Sr15PdGe16O48 [Imm2] / r2SCANh (remark: the magnetic order is undecided) / largest atomic moment: 1.25 μB / magnetisation: 0.03 T
K3(SH)S [P2_1/c], (010) face / r2SCAN+rVV10 / surface energy: 0.28 J/m2
Mg4Se3S [R3m], iridium replacing magnesium (Ir_Mg) / the study of a defect in HSE06 (with r2SCAN+rVV10's lattice and size correction) / defect's donor level by HSE06, below the conduction-band bottom: 2.46 eV / defect's acceptor level by HSE06, above the valence-band top: 3.00 eV / defect's deepest level by HSE06, from the nearer band edge: 1.23 eV
Zr3N4 [Pnma] / HSE06 / calculated least direct gap: 1.99 eV / calculated band gap with spin-orbit coupling: 1.99 eV; vs lab value: band gap = 1.8 eV (optical absorption); Zr3N4 (cubic Th3P4 type, I-43d): band gap = 1.6 eV (direct; spectroscopy combined with theory, soft X-ray spectroscopy)
SrLa4Si3O13 [P-3] / r²SCAN / elongation of the equilibrium shape: 1 / flatness of the equilibrium shape: 1.39 / share of the equilibrium shape on its main form of face: 31 % / mean surface energy of the equilibrium shape: 1.113 J/m² / formation energy of a 5 nm particle: -3.438 eV per atom / sphericity of the equilibrium shape: 0.92
TiTa2Mo [Immm], (011) face / r²SCAN / surface energy: 2.54 J/m2
Mg2GeO4 [Pnma], ion: Li, by: interstitial, directions: 1 / a learned potential (on structures that it relaxed and DFT didn't) / migration barrier for interstitial Li along the easiest path, by a learned potential: 1.07 eV
ThPdGa5 [P4/mmm], (102) face / r²SCAN / work function: 3.95 eV
Ni3(AsO4)2 [P2_1/c], neutral oxygen vacancy (V_O) / r2SCAN+U / change of the net moment by a vacancy: 0.00 μB
Ba11Sr4LuO16 [I4/mmm] / r2SCAN0 / formation energy: -2.79 eV/atom
Y3Pd2Ag3 [Cmcm], (130) surface / r2SCAN+rVV10 / surface energy: 1.36 J/m2
PrCd2Sb [P4/mmm] / r2SCAN+rVV10 / bulk modulus: 59 GPa
TiIr2 [Cmmm] / r2SCAN, from the Fermi surface / mean plasma frequency: 5.13 eV
Pd15P2 [R-3] / RPBE / adsorption energy of H by RPBE: -0.405 eV / adsorption energy of CO by RPBE: -1.56 eV / adsorption energy of H less that of CO by RPBE: 1.15 eV
PtAs2 [Pa-3] / r²SCAN / density: 10.56 g/cm³ / energy above competing phases: -328 meV/atom / cohesive energy: 4.40 eV/atom; vs lab value: density = 10.602 g/cm³
Zn3BeO4 [Pmn21], elements: metals / HSE06 / energy of the cheapest swap of two unlike atoms: 0.60 eV
Ac2S3 [Pnma] / r²SCAN / net magnetic moment: 0.00 μB/atom
Nb3Te4 [P6_3/m], (10-10) face, slab: large / RPBE / adsorption energy of H by RPBE: -0.87 eV / adsorption energy of N by RPBE: -1.67 eV / adsorption energy of H less that of N by RPBE: 0.79 eV
Mn6BP [C2] / r²SCAN / volume: 11.6 Å³/atom
G-phase Ti6Ni16Ge7, (331) face, spin-restricted / r²SCAN / surface energy: 2.07 J/m2
Bi3InS6 [R3m] / rev-vdW-DF2 / formation energy: -0.44 eV/atom
CaGeN2 [I-42d], (301) face / r²SCAN / surface energy: 1.66 J/m2
Sr16ZnCo7Nb8O48 [Fm-3m] / r2SCAN+U / largest atomic moment: 1.00 μB / magnetisation: 0.01 T / lead of parallel spins over the best other order: 1 meV per magnetic atom
vacancy-ordered double perovskite Cs2ZrCl6 / r2SCAN+rVV10 / shear modulus: 8 GPa / Young's modulus: 21 GPa